DFT results

rhombohedral ordered Ge1.5Si1.5N4 (R3), neutral antisite Ge on the Si sublattice (Ge_Si), 28-atom cell by vdW-DF-cx => calculated widest gap near the Fermi level 2.977 eV, calculated gap between filled and empty levels 2.977 eV
monoclinic ordered Cd0.5Mg0.5WO4 (P2), neutral O interstitial (O_i), 24-atom cell by LDA => calculated widest gap near the Fermi level 2.232 eV, calculated gap between filled and empty levels 2.232 eV
orthorhombic ordered SnS0.75Se0.25 (Imm2), Bi on the Sn site (Bi_Sn) (next to 5 S), 1 in 12 by r²SCAN+rVV10 => calculated widest gap near the Fermi level 0.203 eV, calculated gap between filled and empty levels 0.000 eV; vs experiment: SnS0.75Se0.25 (alloy, orthorhombic, Pnma): smallest direct gap 1.2 eV (film, UV-Vis transmission)
ordered BiSbSe0.5Te2.5, Cd on the Sb site (Cd_Sb) (next to 1 Se and 5 Te) in a sheet, 1 in 4 by PBEsol => calculated widest gap near the Fermi level 0.807 eV, calculated gap between filled and empty levels 0.000 eV
Sc4S3Se3, sheet by HSE06 => calculated widest gap near the Fermi level 2.434 eV, calculated gap between filled and empty levels 2.434 eV
trigonal ordered Hg0.5Zn0.5Se0.5Te0.5 (P3m1), neutral vacant Se site (Va_Se), 36-atom cell by HSEsol => calculated widest gap near the Fermi level 1.017 eV, calculated gap between filled and empty levels 1.017 eV
rhombohedral ordered MgGe0.5Si0.5O3 (R3), neutral vacant Mg site (Va_Mg) (site 1 of 2), 40-atom cell by HSEsol => calculated widest gap near the Fermi level 5.076 eV, calculated gap between filled and empty levels 0.238 eV, net spin moment of the cell 2 μB, largest spin moment on one atom 0.305 μB
H2MnO2 (C2/m), neutral H vacancy, 30-atom cell by LDA => calculated widest gap near the Fermi level 0.661 eV, calculated gap between filled and empty levels 0.120 eV
trigonal In3Ga2AlN6 (P3m1), neutral antisite Ga on the In sublattice (Ga_In) (site 1 of 3), 36-atom cell by PBE => calculated widest gap near the Fermi level 0.373 eV, calculated gap between filled and empty levels 0.373 eV
monoclinic SnGeSiN4 (Pm), neutral antisite Sn on the Ge sublattice (Sn_Ge) (site 1 of 2), 28-atom cell by HSE06@PBE => calculated widest gap near the Fermi level 2.641 eV, calculated gap between filled and empty levels 2.641 eV
Mg3ZnS2Te2 (Cmm2) by PBE0@PBE => calculated widest gap near the Fermi level 2.986 eV, calculated gap between filled and empty levels 2.986 eV
hexagonal AgYO2 (P6_3/mmc), neutral vacant Ag site (Va_Ag), 32-atom cell by TPSS => calculated widest gap near the Fermi level 2.888 eV, calculated gap between filled and empty levels 0.000 eV
monoclinic ordered Hf0.25Zr0.5Ti0.25O2 (Pm) by HSE06 => calculated widest gap near the Fermi level 4.660 eV, calculated gap between filled and empty levels 4.660 eV
hexagonal ordered GaSe0.5S0.5 (P-6m2), Br on the S site (Br_S), 12.5% Br by PBE0 (remark: doubtful: a missing or small moment may come from starting with too little spin, or none) => calculated widest gap near the Fermi level 0.852 eV, calculated gap between filled and empty levels 0.000 eV, net spin moment of the cell 0.000 μB, largest spin moment on one atom 0.000 μB
orthorhombic SrCl2 (Pnnm) by PBEsol => calculated widest gap near the Fermi level 5.259 eV, calculated gap between filled and empty levels 5.259 eV; vs experiment: SrCl2 (Fm-3m): band gap 7.5 eV
tetragonal Sr2TiSnO6 (I4/m), Nb on the Ti site (Nb_Ti), 1 in 4 by PBE => calculated widest gap near the Fermi level 2.819 eV, calculated gap between filled and empty levels 0.000 eV
trigonal Mg3Sb2, neutral vacant Mg site (Va_Mg) (6-fold site), 45-atom cell by RPBE+D4 => calculated widest gap near the Fermi level 0.229 eV, calculated gap between filled and empty levels 0.000 eV; vs experiment: undoped Mg3Sb2 (P-3m1): band gap 0.82 eV (0 K)
tetragonal Na6PbO5 (I4mm) by PBE0 (remark: doubtful) => calculated widest gap near the Fermi level 3.172 eV
rock-salt PbTe by PBEsol => calculated widest gap near the Fermi level 0.650 eV, calculated gap between filled and empty levels 0.650 eV; vs experiment: band gap 0.3 eV (298 K)
monoclinic ordered In0.5Al0.5N (Cm), Si on the N site (Si_N) (site 2 of 6), 1 in 18 by PBE => calculated widest gap near the Fermi level 0.373 eV, calculated gap between filled and empty levels 0.000 eV; vs experiment: In0.5Al0.5N (alloy, wurtzite, P63mc): optical gap 2.56 eV (film, sputtered on sapphire, degenerate n-type 10^20-10^21 cm-3, Burstein-Moss shifted)
hexagonal ordered W0.5Mo0.5SeTe (P-6m2) by HSEsol => calculated widest gap near the Fermi level 1.200 eV, calculated gap between filled and empty levels 1.200 eV
rhombohedral BaTiO3, Zr on the Ti site (Zr_Ti), under +1% of biaxial strain in the (0001) plane, 1 in 7 by rev-vdW-DF2 => calculated widest gap near the Fermi level 2.373 eV, calculated gap between filled and empty levels 2.373 eV; vs experiment: undoped BaTiO3 (tetragonal, P4mm): band gap 3.2 eV (approximate)
WMoS3Se (P3m1), V substituting for W, 1 in 4 by GFN1-xTB (tight binding) (remark: doubtful: it relaxed to a cell whose proportions differ from the given one's by over 8%) => calculated widest gap near the Fermi level 0.539 eV, calculated gap between filled and empty levels 0.000 eV
tetragonal MgPb3O4 (P4mm) by PBEsol0 => calculated widest gap near the Fermi level 3.092 eV, calculated gap between filled and empty levels 3.092 eV